First-principles data

1. NaSrAlF₆ (#149): DFT-HSE06 (remark: doubtful: two programs disagree under PBEsol) average nearest-neighbor distance 1.936 Å, Al-site bond length averaged over the 6 nearest neighbours 1.818 Å
2. WRu (P4/nmm): DFT-r2SCAN mean atomic volume 14.8 Å³ per atom
3. Fe2GaC (C2/m): DFT-PBEsol (remark: not the ground state; doubtful: it relaxed to a cell whose proportions differ from the given one's by over 8%) lowest optical phonon frequency at Γ (imaginary shown as negative) 107.5 cm-1
4. Mn2SiMoC4 (P3m1): DFT-PBEsol transverse elastic wave velocity in the polycrystal 3.285 km s⁻¹, Debye temperature from elastic constants 499.2 K
5. AgAlB₄ (#71): r²SCAN+D3(BJ) density of states within about 0.2 eV of the Fermi energy 0.174 states/eV per atom
6. Ga₂TeS (#160), at p = 2 GPa: PBEsol on HSE06 bands+SOC directionally averaged electron mobility at 300 K 774.2 cm2/V·s, μ_n (⊥ c, T = 300 K) 636.9 cm2/V·s, electron mobility along the c axis at 300 K 1049 cm2/V·s, 300 K hole mobility μ_p, avg. over crystal directions 138.4 cm2/V·s, hole drift mobility μ_p (⊥ c, T = 300 K) 172.5 cm2/V·s, hole mobility along the c axis at 300 K 70.10 cm2/V·s
7. MgBeSn₂P₂As₂ (#1), ε_biax = +3% in the (001) plane, all other strains zero: DFT-PBEsol lowest optical phonon frequency at Γ (imaginary shown as negative) 78.97 cm-1
8. Ti₂TaIr (#131): PET-MAD-S 1.6 (machine-learned potential) B_0 170 GPa
9. Tl₂LiIrCl₆ (#87): DFT-r2SCAN formation energy -1.17 eV per atom
10. CsNaHgS₂ (#119): DFT-HSE06 mean atomic volume 28.5 Å³ per atom
11. BiTeS (C2/m): DFT (LDA) lowest optical phonon frequency at Γ (imaginary shown as negative) 33.02 cm-1
12. KAg₂CuO₂ (#139), cell parameters taken from KNa₂CuO₂: DFT-PBEsol density of states within about 0.2 eV of the Fermi energy 0.144 states/eV per atom
13. NbTaSi₂C₄ (#156), [11-20] axis strained uniaxially by -2.4%: DFT-r2SCAN density of states within about 0.2 eV of the Fermi energy 0.359 states/eV per atom, elastic strain energy 8.097 meV atom⁻¹, tension-positive uniaxial stress -8.750 GPa
14. InGa2AlP4 (P3m1): DFT-PBEsol mean atomic volume 21.5 Å³ per atom
15. Zn₅S₃Te₂ (#5), [010] axis strained uniaxially by -3%: DFT-HSE06 lowest optical phonon frequency at Γ (imaginary shown as negative) 75.03 cm-1
16. Ti₄PtLi (#123), -2.4% equibiaxial strain in (110): DFT-PBEsol lowest optical phonon frequency at Γ (imaginary shown as negative) 112.5 cm-1
17. RuAl4 (P-6m2), on the lattice of AgAl4: PBEsol+DMFT largest paramagnetic-state d-shell local moment at long times 0.053 μB, largest instantaneous d-shell moment m_inst 1.440 μB, quasiparticle mass renormalisation 1.070
18. Cs₂NaAlCl₆ (#225): DFT-r2SCAN lowest optical phonon frequency at Γ (imaginary shown as negative) 56.05 cm-1, ⟨ε_∞⟩ 2.728, directionally averaged long-wavelength refractive index 1.652, signed birefringence (n_ε − n_ω) 0.000
19. In2S3 (Pbcn): GW (G0W0 from r²SCAN) computed bandgap 1.34 eV; vs lab value: In2S3 (β, I41/amd): band gap = 2.0 eV (direct)
20. HfZr₄VN₆ (#156): DFT-PBEsol (remark: not the ground state; doubtful) B_0 276 GPa
21. NbPt₂ (#71): optB88-vdW mean atomic volume 16.2 Å³ per atom; vs lab value: volume = 15.60 Å³/atom (diffraction)
22. W2MoGeC4 (P3m1), on the lattice of W2MoSiC4: r²SCAN-L density of states within about 0.2 eV of the Fermi energy 0.485 states/eV per atom
23. Rb2PdCuCl6 (Fm-3m): HISS density of states within about 0.4 eV of the Fermi energy 0.208 states/eV per atom
24. CsKAu2F8 (Imm2): DFT-r2SCAN ⟨ε_∞⟩ 2.468, directionally averaged long-wavelength refractive index 1.571
25. Y₃Ru₂Au (#123), [100] axis strained uniaxially by +3%: DFT-PBEsol (remark: without LO-TO splitting) top zone-centre optical mode 217 cm-1
26. FePd₂Cu (#123): MACE-MPA-0 (machine-learned potential) lowest optical phonon frequency at Γ (imaginary shown as negative) 103.0 cm-1
27. MgCdSTe (#156): DFT-r2SCAN (remark: without LO-TO splitting) top zone-centre optical mode 345 cm-1
28. RbBa2TaO5 (Immm), +0.8% biaxial strain in the (010) plane: r²SCAN+D3(BJ) elastic strain energy 1.461 meV atom⁻¹, direction-averaged in-plane stress σ_ip (positive for tension) 1.649 GPa
29. Mg2ZrSO3 (Cm): DFT-PBEsol G_VRH 47.26 GPa, isotropic Young's modulus in the Voigt–Reuss–Hill (VRH) scheme 122.0 GPa, maximum zone-centre vibrational frequency of the computational cell 663.6 cm-1, ΔE_mix vs. C2/m Mg₂ZrO₄ and C2/m Mg₂ZrS₄ 57.26 meV atom⁻¹, ν_VRH 0.290, polycrystalline longitudinal elastic wave velocity v_l 6.734 km s⁻¹
30. In₄NP₂As (#160), at p = 4 GPa: DFT-r2SCAN (remark: without LO-TO splitting) top zone-centre optical mode 523 cm-1
31. Hf3Al2B4 (R32), +1.6% uniaxial strain along [1-100], other dimensions held: r²SCAN+SOC density of states within about 0.2 eV of the Fermi energy 0.113 states/eV per atom, elastic strain energy 3.460 meV atom⁻¹, tension-positive uniaxial stress 5.470 GPa
32. Sc₂Ir₃Ga (#166), cell parameters taken from Y₂Ir₃Ga: DFT-r2SCAN ρ_0λ along c 8.810 10⁻¹⁶ Ω m²